First-principles data

r2SCAN meta-GGA run on SrSnS2 (0 1 0) surface (P2_1/c, monoclinic), t_film = 11.7 Å finished: electron affinity = 2.05 eV
DFT (PBE) run on ZnSeO4 (0 0 1) surface (P2/c, monoclinic), t_film = 9.6 Å (remark: doubtful: the cells may differ in a second way, such as a distortion that only some of them made, so their differences needn't come from the stated change) finished: ionization energy = 8.20 eV
DFT (PBEsol) run on Sr2HfTiO6 (I4/m, tetragonal) finished: formation energy = -3.39 eV per atom
GFN1-xTB (tight binding) run on In5GaN6 (P-4m2, tetragonal) finished: volume = 16.5 Å³ per atom
DFT-LDA run on Si2CGe (R3m, rhombohedral), Li_i (q = 0), 32 atoms per supercell, pure elements as reference finished: formation energy = 1.05 eV
EAM (force field) run on orthorhombic TaNi3 finished: volume = 11.9 Å³ per atom; vs measured: volume 12.22 Å³/atom (diffraction)
DFT (PBEsol) run on LiMg2 (P-3m1), Pb substituting for Mg (next to 12 Mg), 1 in 16 (remark: doubtful) finished: density of states within about 0.4 eV of the Fermi level = 0.393 states/eV per atom
SevenNet-0 (machine-learned potential) run on Hf2CN (Pmmn, orthorhombic) finished: volume = 12.1 Å³ per atom